Computed values

GaAlTa4 (space group Cmmm) by OFR2 => volume 16.9 Å³/atom
GaCoRuV (space group P4mm) by DFT-r2SCAN => volume 12.7 Å³/atom
In8As7Sb (space group P-4m2) by HISS+SOC => volume 28.6 Å³/atom
Sc2Ba2O5 (space group P4/mmm) by DFT-PBEsol => volume 15.4 Å³/atom
Pt2MnSc (space group P4/mmm) by MS1 => volume 15.7 Å³/atom
CsIH6 (space group R-3m) by DFT (LDA) => volume 16.6 Å³/atom
VTiHf2O8 (space group Pmm2), uniaxially strained by -0.8% along [010] by PET-OMat-S (machine-learned potential) => volume 12.9 Å³/atom
In3Pd2Y3 (space group P-62m), (0001) plane strained biaxially by -1.6% by DFT-PBEsol => volume 22.4 Å³/atom
Cd2Si2SbPAs2 (space group C2) by PET-OMAD-S (machine-learned potential) => volume 24.3 Å³/atom
BiCa8SbTe4Br2 (space group C222) by DFT-r2SCAN => volume 32.1 Å³/atom
TiSiO4 (space group P21) by DFT-HSE06 => volume 18.1 Å³/atom
Zn2CdSTe2 (space group C222), (001) plane strained biaxially by -1% by DFT-r2SCAN => volume 24.4 Å³/atom
TaHf2ZrSi4 (space group Pmmm) by DFT-PBEsol => volume 16.7 Å³/atom
C6Br4O6Ru2 (space group C2/m), at 2 GPa by r2SCAN+D3(BJ)-ATM => volume 17.4 Å³/atom
HfTi3C3Si (space group R3m), +0.5% uniaxial strain along [0001] by DFT-r2SCAN => volume 12.3 Å³/atom
β-V2Zn2O7 (space group C2/m) by PET-OMAD-S (machine-learned potential) => volume 12.0 Å³/atom [lab value: volume 12.71 Å³/atom (diffraction)]
AlHfN (space group P4/nmm) by r2SCAN+rVV10 => volume 13.2 Å³/atom
Ag4SiCSe6 (space group Pm) by SCAN => volume 23.3 Å³/atom
In3GaPAs3 (space group P3m1), +1.5% biaxial strain in the (0001) plane by DFT (LDA) => volume 25.9 Å³/atom
Cu7Hg3 (space group C2/m), uniaxially strained by +3% along [001] by PET-OMAD-S (machine-learned potential) => volume 14.1 Å³/atom
ScNaTe2 (space group R-3m) by DFT-r2SCAN => volume 29.0 Å³/atom
ZnBeCu4Ge2Se6Te2 (space group Pm), (001) plane strained biaxially by -0.8% by DFT-PBEsol => volume 21.7 Å³/atom
hexagonal ZnS by DFT-r2SCAN => volume 19.6 Å³/atom [lab value: volume 19.81 Å³/atom (diffraction)]
cubic GeTe (space group Fm-3m), pressurized to 2 GPa by DFT (LDA) => volume 24.2 Å³/atom [lab value: GeTe (Fm-3m) at ambient pressure: volume 27.27 Å³/atom (diffraction)]
MnMoWV (space group F-43m) by DFT-r2SCAN => volume 13.8 Å³/atom
MgAg2SiO4 (space group I-4), pressurized to 8 GPa by DFT-PBEsol => volume 12.1 Å³/atom
3R-TaS2, uniaxially strained by -1% along [1-100] by rev-vdW-DF2 => volume 19.2 Å³/atom [lab value: unstrained TaS2 (Fmm2): volume 35.06 Å³/atom (diffraction)]
AlCuSTe (space group P1) by MACE-MPA-0 (machine-learned potential) => volume 23.3 Å³/atom
Ir3Ag2Co2 (space group Cm), (001) plane strained biaxially by -1.6% by DFT-r2SCAN (remark: doubtful) => volume 14.3 Å³/atom
Na2HgSnSSe3 (space group Cm) by DFT-PBEsol => volume 26.7 Å³/atom
InAlPAs (space group Pmn21) by SCAN => volume 24.0 Å³/atom
Ca6SnSiNF (space group F-43m) by vdW-DF3-opt1 => volume 21.8 Å³/atom